Simulation summary

Within PBE+D3, a sheet of GaS is found to have an electron affinity (EA) of 3.79 eV.

tetragonal Cu1 Fe2 Ni1 Pt4 (space group P4/mmm, no. 123) (m/n superlattice, m = 1, n = 1) was studied in GGA-PBEsol (remark: not the ground state), where its calculated energy band gap equals 0.00 eV.

tetragonal Cu1 Ni1 Ti2 (space group P4/nmm, no. 129) was studied in GGA-PBE, where its electronic DOS in a window of about ±0.4 eV centered on the Fermi energy equals 0.845 states/eV per atom.

VWFe4Al2 (space group P4/mmm) (1 + 1 superlattice) was studied in LDA, where its net magnetization equals 0.00 μ_B/atom.

Within PET-OMAD-S (machine-learned potential), rhombohedral Mo1 O6 W1 (space group R-3m, no. 166) (m/n superlattice, m = 2, n = 2) is found to have a compression modulus of 224 GPa.

Within GGA-PBEsol, orthorhombic Al1 Ir2 Mg1 Y2 (space group Pmma, no. 51) (m/n superlattice, m = 1, n = 1) is found to have an average distance between Mg and its 6 nearest neighbours of 2.712 angstrom.

A two-dimensional crystal of Ge1 Sb2 Te4 (2L, θ = 180°, Te atop Sb) was studied in GGA-PBE (remark: doubtful), where its electron affinity (EA) equals 4.17 eV.

trigonal C1 Nb1 Ti1 (space group P3m1, no. 156) was studied in PET-OMat-S (machine-learned potential), where its compression modulus equals 167 GPa.

CoPtPdNi (space group Pmmm) was studied in GGA-PBEsol, where its enthalpy of formation equals -0.01 eV atom⁻¹.

GaAlAs2 (space group P3m1) was studied in PET-OMat-S (machine-learned potential), where its average volume per atom equals 23.7 Å³/atom.

monoclinic Cd2 Mg1 Se4 Zn1 (space group Pc, no. 7) (m/n superlattice, m = 2, n = 2) was studied in MACE-MPA-0+D3(BJ) (machine-learned potential), where its arithmetic mean of the Voigt and Reuss shear moduli equals 15.06 GPa and its aggregate Young's modulus Y (VRH) equals 41.01 GPa.

Within PBE+D3(BJ), a two-dimensional crystal of Se2 Sn1 (bilayer, parallel stacking, Se over Se) is found to have an adhesion energy between the two layers of 0.205 J/m².

orthorhombic As1 In2 Li4 Sb1 (space group Pmma, no. 51) (m/n superlattice, m = 2, n = 2) was studied in GGA-PBEsol, where its average distance between As and its 8 nearest neighbours equals 2.730 angstrom.

NiAs-type NiSe was studied in GGA-PBE, where its average volume per atom equals 15.5 Å³/atom. As measured, it has a volume of 15.51 Å³/atom (diffraction).

Within r²SCAN, Zr2CoP (space group P21/m) is found to have an electronic DOS in a window of about ±0.4 eV centered on the Fermi energy of 0.747 states/eV per atom.

trigonal Al1 In1 N3 Sc1 (space group P3m1, no. 156) was studied in GGA-PBEsol, where its a-axis lattice constant equals 3.122 angstrom, its length of lattice vector c equals 7.612 angstrom, its theoretical density equals 5.913 g/cm3, its average nearest-neighbor distance ⟨dNN⟩ equals 2.171 angstrom and its average distance between Sc and its 6 nearest neighbours equals 2.211 angstrom.